{"compound": "La2InTe", "space_group": "Pmmm", "method": "r²SCAN+rVV10", "volume per atom [Å3/atom]": 34.4}
{"compound": "rhombohedral AmFrPo2", "space_group": "R-3m", "method": "r²SCAN+rVV10", "volume per atom [Å3/atom]": 44.6}
{"compound": "orthorhombic AlGe2La3", "space_group": "Pnma", "method": "DFT (r2SCAN)", "volume per atom [Å3/atom]": 27.7}
{"compound": "Ba4O3", "space_group": "R-3m", "method": "r²SCAN+rVV10", "volume per atom [Å3/atom]": 25.8}
{"compound": "orthorhombic NTi2Zn", "space_group": "Cmcm", "method": "DFT (r2SCAN)", "volume per atom [Å3/atom]": 12.6}
{"compound": "monoclinic GeLi2Mn3O8", "space_group": "C2/m", "method": "r²SCAN+U", "volume per atom [Å3/atom]": 10.1}
{"compound": "Ba2MgZn3Al4", "space_group": "P-4m2", "method": "DFT (r2SCAN)", "volume per atom [Å3/atom]": 23.5}
{"compound": "hexagonal AgIn3La3Pd2", "space_group": "P-62m", "method": "DFT (r2SCAN)", "volume per atom [Å3/atom]": 24.7}
{"compound": "tetragonal AsLaTi", "space_group": "P4/nmm", "method": "DFT (r2SCAN)", "volume per atom [Å3/atom]": 23.0}
{"compound": "tetragonal AsFRuSr", "space_group": "P4/nmm", "method": "DFT (r2SCAN)", "volume per atom [Å3/atom]": 18.3}
{"compound": "monoclinic Fe2Na8O7", "space_group": "P21/c", "expt.": "volume = 13.60 Å³/atom (diffraction)", "method": "r²SCAN+U", "volume per atom [Å3/atom]": 13.3}
{"compound": "Ca3Ni8In", "space_group": "R3m", "method": "DFT (r2SCAN)", "volume per atom [Å3/atom]": 14.6}
{"compound": "monoclinic AgBiSe4Sn2", "space_group": "P2/m", "method": "r²SCAN+rVV10", "volume per atom [Å3/atom]": 25.6}
{"compound": "rhombohedral Cs2F12Ni3Pd", "space_group": "R-3m", "method": "r²SCAN+U", "volume per atom [Å3/atom]": 15.5}
{"compound": "orthorhombic AuEuIn4", "space_group": "Cmcm", "expt.": "volume = 24.70 Å³/atom (296 K, diffraction)", "method": "DFT (r2SCAN)", "volume per atom [Å3/atom]": 24.9}
{"compound": "cubic Br3La3Si", "space_group": "I4132", "expt.": "volume = 32.08 Å³/atom (diffraction)", "method": "r²SCAN+rVV10", "volume per atom [Å3/atom]": 32.2}
{"compound": "monoclinic ErK3O6Tb2", "space_group": "C2/m", "method": "DFT (r2SCAN)", "volume per atom [Å3/atom]": 16.0}
{"compound": "monoclinic BaInNbO5", "space_group": "C2/c", "method": "DFT (r2SCAN)", "volume per atom [Å3/atom]": 15.7}
{"compound": "orthorhombic Zr (zirconium)", "space_group": "Ibam", "expt.": "Zr (Im-3m): volume = 23.72 Å³/atom (diffraction)", "method": "DFT (r2SCAN)", "volume per atom [Å3/atom]": 23.5}
{"compound": "orthorhombic MoSnV4", "space_group": "Cmmm", "method": "DFT (r2SCAN)", "volume per atom [Å3/atom]": 14.9}
{"compound": "tetragonal Ir2LaP2", "space_group": "P4/nmm", "method": "DFT (r2SCAN)", "volume per atom [Å3/atom]": 17.0}
{"compound": "Ag2SnSe2", "space_group": "C2/c", "method": "r²SCAN+rVV10", "volume per atom [Å3/atom]": 24.5}
{"compound": "triclinic C20H20CoN2O8", "space_group": "P-1", "method": "r²SCAN+rVV10", "volume per atom [Å3/atom]": 8.7}
{"compound": "orthorhombic CsO8S2Sb", "space_group": "P212121", "method": "DFT (r2SCAN)", "volume per atom [Å3/atom]": 15.9}
{"compound": "cubic CaSi23", "space_group": "Pm-3n", "method": "DFT (r2SCAN)", "volume per atom [Å3/atom]": 22.0}
{"compound": "monoclinic K2MnO7P2", "space_group": "P21/c", "method": "r²SCAN+U", "volume per atom [Å3/atom]": 13.5}
{"compound": "tetragonal Al2PdPtSr", "space_group": "P4/nmm", "method": "DFT (r2SCAN)", "volume per atom [Å3/atom]": 19.8}
{"compound": "Ti2AgN", "space_group": "R-3m", "method": "DFT (r2SCAN)", "volume per atom [Å3/atom]": 13.6}
{"compound": "trigonal Ba3Mn2O9W", "space_group": "P-3m1", "method": "r²SCAN+U", "volume per atom [Å3/atom]": 13.2}
{"compound": "tetragonal AuPdTa3", "space_group": "I4mm", "method": "DFT (r2SCAN)", "volume per atom [Å3/atom]": 17.1}
{"compound": "Cr3Al", "space_group": "Fm-3m", "method": "DFT (r2SCAN)", "volume per atom [Å3/atom]": 13.5}
{"compound": "trigonal PtRhSr6", "space_group": "P-31c", "method": "DFT (r2SCAN)", "volume per atom [Å3/atom]": 41.7}